{"formula": "hexagonal Ba₄Ta₂O₉", "sg": "P6̄", "xc": "r2SCANh", "volume [Å³/atom]": 17.3, "measured": "Ba4Ta2O9 (P63/m): volume 17.83 Å³/atom (diffraction)"}
{"formula": "monoclinic Cu₂MgSiTeSe₃", "sg": "Cm", "xc": "Boltzmann equation in r2SCAN", "share of the lattice thermal conductivity that is tunnelling between modes at 300 K by the Boltzmann equation in r2SCAN [%]": 2.31, "ratio of the best direction's lattice thermal conductivity to the worst's at 300 K by the Boltzmann equation in r2SCAN": 1.17, "lattice thermal conductivity in its worst direction at 300 K by the Boltzmann equation in r2SCAN [W/(m K)]": 4.08, "mean width of the phonons, as a share of their frequency, at 300 K by the Boltzmann equation in r2SCAN [%]": 2.20, "mean lattice thermal conductivity at 300 K by the Boltzmann equation in r2SCAN [W/(m K)]": 4.37}
{"formula": "Zn3Ni4Sb2O12", "sg": "C2/c", "xc": "r2SCAN+U", "magnetic moment [μB/atom]": 0.00}
{"formula": "orthorhombic Y₃As₂Te", "sg": "Immm", "xc": "r2SCAN", "magnetic moment [μB/atom]": 0.00}
{"formula": "wurtzite ZnTe", "xc": "HSE06", "theoretical band gap [eV]": 2.18, "measured": "ZnTe (P63mc): band gap 2.3 eV (nanostructure, micro-photoluminescence of single nanowires at room temperature)"}
{"formula": "cubic Fe₃Ni", "sg": "Fm3̄m", "xc": "r2SCAN", "formation energy [eV/atom]": -0.04}
{"formula": "orthorhombic AgZnGaSe₃", "sg": "C222₁", "xc": "r2SCAN", "density [g/cm³]": 5.51, "energy above competing phases [meV/atom]": 13, "cohesive energy [eV/atom]": 3.09}
{"formula": "orthorhombic HoPtGe", "sg": "Pnma", "xc": "r2SCAN with the coupling to phonons", "Sommerfeld coefficient γ in r2SCAN [mJ/(mol K²)]": 4.11}
{"formula": "orthorhombic CaZrO₃", "xc": "r2SCAN+rVV10", "volume [Å³/atom]": 12.8, "measured": "volume 12.87 Å³/atom (diffraction)"}
{"formula": "spinel CdFe2O4", "sg": "Fd-3m", "xc": "PBE0", "theoretical least direct gap [eV]": 4.21, "density [g/cm³]": 5.79, "energy above competing phases [meV/atom]": -2, "measured": "density 5.76 g/cm³ (spinel, X-ray density); CdFe2O4 (alloy, Fd-3m): smallest direct gap 2.1 eV (film, 130 nm, optical absorption)"}
{"formula": "hexagonal Sc₂Ni₃Be", "sg": "P6₃/mmc", "xc": "r2SCAN", "density [g/cm³]": 5.81, "energy above competing phases [meV/atom]": -2, "cohesive energy [eV/atom]": 4.78, "states at Fermi level [per eV per atom]": 0.59}
{"formula": "orthorhombic Ti₂NbCo₃", "sg": "Imma", "xc": "r2SCAN", "density [g/cm³]": 7.34, "energy above competing phases [meV/atom]": 10, "cohesive energy [eV/atom]": 5.30, "states at Fermi level [per eV per atom]": 0.55}
{"formula": "tetragonal Mn₂FeAl₃", "sg": "P4/mmm", "xc": "r2SCAN", "ratio of the second-greatest to the greatest of the three principal plasma energies": 1, "share of sunlight that a flat surface absorbs [%]": 43, "transmittance of daylight through a film 10 nm thick [%]": 25, "plasmonic quality −ε1/ε2 at 633 nm": 0.08, "reflectance at 633 nm [%]": 56, "contrast of the reflectance between polarisations at 633 nm [points]": 1}
{"formula": "triclinic Pd₁₃Te₂(2̄11)", "sg": "P1̄", "xc": "r2SCAN", "surface energy [J/m2]": 1.18}
{"formula": "cubic RhSbSe", "sg": "P2₁3", "xc": "r2SCAN", "lattice thermal conductivity in its best direction at 300 K by the Boltzmann equation in r2SCAN [W/(m K)]": 16.13}
{"formula": "monoclinic Sr₃Pt₃Si", "sg": "C2/m", "xc": "r2SCAN", "ratio of the second-greatest to the greatest of the three principal plasma energies": 0.70, "share of sunlight that a flat surface absorbs [%]": 52, "transmittance of daylight through a film 10 nm thick [%]": 43, "plasmonic quality −ε1/ε2 at 633 nm": 0.00, "reflectance at 633 nm [%]": 42, "contrast of the reflectance between polarisations at 633 nm [points]": 21}
{"formula": "tetragonal Rb₂TiV₂O₈", "sg": "P4bm", "xc": "r2SCAN", "volume [Å³/atom]": 17.2}
{"formula": "orthorhombic TlAsO₂", "sg": "Pbcm", "xc": "r2SCAN+rVV10", "volume [Å³/atom]": 17.9}
{"formula": "tetragonal Ti₂Si", "sg": "I4/mcm", "xc": "r2SCAN, from the Fermi surface", "mean plasma frequency [eV]": 3.08}
{"formula": "rhombohedral CdZn₄Se₄S(112̄3)", "sg": "R3m", "xc": "r2SCAN+rVV10", "surface energy [J/m2]": 0.67}
{"formula": "trigonal CsNaAg₂Te₂", "sg": "P3̄m1", "xc": "r2SCAN+rVV10", "volume [Å³/atom]": 30.3}
{"formula": "SrBi2Nb2O9", "sg": "I4/mmm", "xc": "r2SCAN", "magnetic moment [μB/atom]": 0.00}
{"formula": "monoclinic Y₂MoO₆", "xc": "r2SCAN+U", "electronic permittivity": 4.36, "lowest optical vibration at Γ [cm⁻¹]": 93, "highest vibration at Γ, with the longitudinal shift [cm⁻¹]": 880, "lowest polar vibration [cm⁻¹]": 93, "static birefringence": 1.00}
{"formula": "YTeS", "sg": "Cmcm", "xc": "r2SCAN, intrinsic part, bands filled at 300 K", "spin Hall conductivity in r2SCAN with the spin along its own flow [ħ/e S/cm]": 20, "spin Hall conductivity in r2SCAN [ħ/e S/cm]": 9}
{"formula": "AuCu3-type ScIn3", "sg": "Pm-3m", "xc": "r2SCAN+rVV10", "formation energy [eV/atom]": -0.41}
{"formula": "cubic Ca₄Rh₃", "sg": "I4̄3d", "xc": "r2SCAN", "formation energy [eV/atom]": -0.13}
{"formula": "trigonal PbMn₂Cl₆(21̄1̄2)", "sg": "P3̄1m", "xc": "r2SCAN+U+rVV10", "surface energy [J/m2]": 0.34}
{"formula": "orthorhombic CrB", "xc": "r2SCAN", "volume [Å³/atom]": 8.3, "measured": "volume 8.55 Å³/atom (diffraction)"}
{"formula": "rhombohedral MgCN₂", "sg": "R3̄m", "xc": "r2SCAN+rVV10", "density [g/cm³]": 2.50, "energy above competing phases [meV/atom]": -325, "cohesive energy [eV/atom]": 5.57}
{"formula": "orthorhombic LiCaP(201)", "sg": "Pnma", "xc": "r2SCAN", "surface energy [J/m2]": 0.99}
{"formula": "cubic GaV₄Se₈", "xc": "r2SCAN", "density [g/cm³]": 5.66, "energy above competing phases [meV/atom]": 1, "cohesive energy [eV/atom]": 4.13, "states at Fermi level [per eV per atom]": 0.06}
{"formula": "trigonal Mg₂In₂S₅", "sg": "P3̄m1", "xc": "r2SCAN+rVV10", "volume [Å³/atom]": 22.2}